Computed values

hybrid DFT (HSE06) run on lithium gallium disulfide (Pna21) finished: calculated Eg (direct) = 4.31 eV [experiment: band gap 4.15 eV]
DFT (r2SCAN) run on Cu2 Pb6 Se9 Sn2 (C2/m) finished: calculated Eg (direct) = 0.22 eV
hybrid DFT (HSE06) run on calcite (calcium carbonate) finished: calculated Eg (direct) = 7.33 eV
hybrid DFT (HSE06) run on Li1 Nd1 S2 (P4/nmm) (remark: 4f levels left out) finished: calculated Eg (direct) = 0.74 eV
r2SCAN+U run on strontium nickel tungstate (P2) finished: calculated Eg (direct) = 2.01 eV [experiment: Sr2NiWO6 (I4/m): band gap 3.17 eV (powder, diffuse reflectance)]
hybrid DFT (HSE06) run on cesium trichlorovanadate(II) (P63/mmc) finished: calculated Eg (direct) = 4.43 eV
hybrid DFT (HSE06) run on Ba4 F10 Pd1 (I4/m), no spin finished: calculated Eg (direct) = 4.54 eV, calculated density = 5.10 g/cm3
hybrid DFT (HSE06) run on RbAl2TaTe6 (P1) finished: calculated Eg (direct) = 1.67 eV
hybrid DFT (HSE06) run on chromium thiobromide (Pmmn) finished: calculated Eg (direct) = 1.78 eV [experiment: optical gap 1.37 eV (20 K, exciton resonance from polarised reflectance)]
hybrid DFT (HSE06) run on caesium hexafluoroarsenate (R-3) finished: calculated Eg (direct) = 8.51 eV
hybrid DFT (HSE06) run on Au1 Cl3 Cs1 (P-421c) finished: calculated Eg (direct) = 2.53 eV
hybrid DFT (HSE06) run on Na2 O4 Tl1 V1 (I-42m) finished: calculated Eg (direct) = 4.40 eV
hybrid DFT (HSE06) run on Cd2 Lu1 Nb1 O6 (R3) finished: calculated Eg (direct) = 4.10 eV, calculated density = 7.57 g/cm3
r2SCAN+U run on perovskite CaCrO3 finished: calculated Eg (direct) = 0.71 eV
hybrid DFT (HSE06) run on Ba1 F1 In1 O2 (P4/mmm) finished: calculated Eg (direct) = 3.67 eV
hybrid DFT (HSE06) run on N2 Pm1 Sm1 (R-3m) (remark: 4f levels left out) finished: calculated Eg (direct) = 0.76 eV